Calculated properties

According to PET-MAD-S 1.6 (machine-learned potential), Pb₂SnS₂Te (P3m1, #156) has an arithmetic mean of the Voigt and Reuss shear moduli of 23.80 GPa, a Hill-averaged Young's modulus of 61.49 GPa, a c11 of 77.85 GPa, a c12 of 30.93 GPa, a c13 of 38.99 GPa and a c33 of 68.97 GPa.
According to HSE, InAlO₃ (R3c, #161) has a calculated band gap of 4.13 eV.
According to PET-OMat-S (machine-learned potential), the (010) surface of HfVO₄ (Cmmm, #65) (10.0 Å thick film) has an E_surf of 0.88 J m-2.
According to GGA-PBEsol, a Bi-for-Se substitution in Li₄BaSe₂I₂ (P4/mmm, #123) (1 of 8 replaced) has a total magnetic moment per cell of 1 μB and a largest on-site spin moment of 0.823 μB.
According to HSE03, a 2D sheet of SnPt₃S₂Se₆ (remark: doubtful) has a conduction band minimum below the vacuum level of 4.61 eV.
At the GGA-PBEsol level, the (110) surface of rock-salt SnSe (Fm3̄m, #225) (8.4 Å thick film) shows a conduction band minimum below the vacuum level of 3.95 eV. In the lab, SnSe (orthorhombic (GeS-type, Pnma)) shows an electron affinity of 4.03 eV ((100) face, photoemission plus optical absorption).
At the optB88-vdW level, CdTaVO₆ (Cm, #8) (remark: doubtful: the cell and its end members may not have kept one structure) shows a formation energy referenced to the C2/m phases of CdV₂O₆ and CdTa₂O₆ of 12.33 meV/atom.
According to r²SCAN, the (100) surface of SrCa₅ (C2/m, #12) (6.5 Å thick film) (remark: doubtful) has a DOS within ~0.2 eV of EF of 1.333 states/eV per atom.
At the GGA-PBE level, the (110) surface of zinc-blende HgSe (F4̄3m, #216) (6.6 Å thick film) shows an E_surf of 0.16 J m-2.
At the vdW-DF level, the (010) surface of InGa₂P₂As (Cm, #8) (4.0 Å thick film) shows a conduction band minimum below the vacuum level of 3.51 eV.
According to PET-OMat-S (machine-learned potential), In₃Ga₂Al₃PN₇ (Cm, #8) has a longitudinal sound velocity vl (polycrystalline) of 6.458 km s⁻¹, a transverse sound velocity vt of the polycrystalline aggregate of 3.527 km s⁻¹ and a Debye temperature from elastic constants of 487.5 K.
At the GGA-PBEsol level, a Pd-for-Co substitution (site 3 of 4) in Fe₃Co₄ (I4mm, #107) (with 25% palladium) shows a largest on-site spin moment of 2.710 μB.
At the RPBE level, the (112̄0) surface of RuRh (P6̄m2, #187) (4.0 Å thick film) shows a DOS within ~0.2 eV of EF of 2.244 states/eV per atom.
According to GGA-PBEsol, ordered InP₀.₅As₀.₅ (R3̄m, #166) has a lattice parameter a of 3.910 Å, a lattice constant c of 19.41 Å, a calculated density of 6.504 g cm⁻³, an average nearest-neighbor distance of 2.755 Å and a separation of the closest pair of atoms of 2.733 Å.
According to GGA-PBE, BaCoMnGe₂ (Fdd2, #43) (remark: doubtful) has a lattice parameter a of 6.424 Å, a b-axis lattice constant of 10.63 Å, a lattice constant c of 12.26 Å, a calculated density of 6.294 g cm⁻³, an average nearest-neighbor distance of 2.582 Å and a separation of the closest pair of atoms of 2.365 Å.
According to DFT-LDA, a neutral P vacancy (next to 1 Al and 3 Ga) in GaAlNP (P3m1, #156) ((0001) biaxial strain ε = -1% (indexed on the ordered crystal's axes), 32 atoms per cell, elemental reference states) (remark: doubtful) has a defect formation energy of 1.18 eV.
According to PET-OMat-S (machine-learned potential), ordered Li₉Si₁.₅Ge₂.₅ (P3m1, #156) has a transverse sound velocity vt of the polycrystalline aggregate of 3.389 km s⁻¹ and a Debye temperature from elastic constants of 448.2 K.
According to r²SCAN, the (112̄0) surface of ordered Cd₀.₅Zn₀.₅Se (R3m, #160) (8.3 Å thick film) has a valence band maximum below the vacuum level of 6.01 eV.
At the PBE+D3(BJ) level, a sheet of TaS2 (R-3m) (4 layers) shows a cleavage energy of 0.55 J m-2.
At the GGA-PBE level, a C-for-N substitution (next to 3 Hf and 3 Zr) in ordered Hf₀.₂₅Zr₀.₇₅N (P6̄m2, #187) (1 of 16 replaced) shows a DOS within ~0.4 eV of EF of 0.270 states/eV per atom.
At the r²SCAN level, ordered Ge₁.₅Si₁.₅N₄ (R3, #146) shows a lattice parameter a of 9.364 Å and a lattice constant c of 5.749 Å.
At the DFT-LDA level, the (112̄0) surface of ordered Ga₀.₄In₀.₆As (R3m, #160) (6.3 Å thick film) shows a valence band maximum below the vacuum level of 5.13 eV.
According to BLYP, a (11-20) film of CdHgTe2 (about 9 Å thick ({110} on the underlying cubic axes)) has a conduction band minimum below the vacuum level of 3.82 eV.
According to PBE+D3(BJ), a 2D sheet of Sb₂Te₃ (R3̄m, #166) (2 monolayers) has a valence band maximum below the vacuum level of 4.68 eV.